Q: What does r2SCAN+rVV10 give for rhombohedral K2SnSi2O7 (R-3) (remark: without LO-TO splitting)?
A: The highest-frequency Γ mode without LO–TO splitting is 1067 1/cm.

Q: What does HSE06 hybrid DFT give for α-TeO2 (P41212) (remark: without LO-TO splitting)?
A: The highest-frequency Γ mode without LO–TO splitting is 813 1/cm.
In experiments on it, the highest zone-centre phonon is 786 cm⁻¹ (at 85 K, by Raman scattering, on a single crystal).

Q: What does r2SCAN meta-GGA give for monoclinic LaSbO3 (P2_1/c) (remark: without LO-TO splitting)?
A: The highest-frequency Γ mode without LO–TO splitting is 783 1/cm.

Task: estimate the r2SCAN meta-GGA result for rhombohedral Sr2O(CN2) (R-3m) (remark: without LO-TO splitting).
Answer: highest-frequency Γ mode without LO–TO splitting 2135 1/cm

Q: What does r2SCAN+rVV10 give for monoclinic CsAl2S3Br (C2) (remark: without LO-TO splitting)?
A: The highest-frequency Γ mode without LO–TO splitting is 552 1/cm.

Task: estimate the r2SCAN meta-GGA result for rhombohedral CaSiF6 (R-3) (remark: without LO-TO splitting).
Answer: highest-frequency Γ mode without LO–TO splitting 714 1/cm

Task: estimate the r2SCAN meta-GGA result for CaGa2S4 (Fddd) (remark: without LO-TO splitting).
Answer: highest-frequency Γ mode without LO–TO splitting 411 1/cm

Task: estimate the HSE06 hybrid DFT result for Na2TiTeO6 (R3) (remark: without LO-TO splitting).
Answer: highest-frequency Γ mode without LO–TO splitting 722 1/cm